DFT results

H|Si2|H with 14×10¹² holes per cm² was studied in VASP (PBE, rigid bands), where its Stark shift of Eg equals -6 meV and its capacitance-equivalent thickness (CET) equals 1.70 nm.
Within HSE06+D3, NaSnN in No. 186 is found to have a calculated direct gap Eg^dir of 2.48 eV, a mass per unit volume of 5.20 g/cm^3 and an energy relative to competing phases of 33 meV per atom.
The (0 0 1) surface plane of V3Zn2Al7 in No. 123 was studied in learned potential, on a structure that it relaxed and DFT didn't, where its MLIP adsorption energy E_ads of H at the MLIP-relaxed geometry equals -0.34 eV.
Within our DFT code (LDA), Pt/Ge(110) with an interlayer of H is found to have an electron barrier Φe of 0.608 eV, a log10 DOS at mid-gap of 14.60 per eV and cm² and a W_sep of 3.44 J/m^2.
Within r2SCAN, CsTcO4 in Pnma is found to have a net magnetic moment μ of 0.0 μB per atom.
The (0 0 1) surface plane of CsThRu4As4 in No. 123 was studied in PBE, where its surface energy equals 0.2 J/m^2.
orthorhombic InVO4 was studied in r2SCAN+rVV10, where its volume equals 13 Å3/atom. Experiment gives it a volume of 13.53 Å³/atom (diffraction).
Ba2MgAl4Si in P4mm was studied in PBE, where its net magnetic moment μ equals 0.0 μB per atom.